Computed values

* Zr36Co [P-6m2], no spin: r2SCAN volume per atom 23.3 Å3/atom
* Nb54P [P4/mmm], no spin: r2SCAN volume per atom 18.1 Å3/atom
* hexagonal perovskite Ba5Ta4O15: r2SCAN volume per atom 14.4 Å3/atom [experiment: volume = 14.29 Å³/atom (298 K, diffraction)]
* ordered SnTe0.25Se0.75 [Pm]: optB86b-vdW volume per atom 28.4 Å3/atom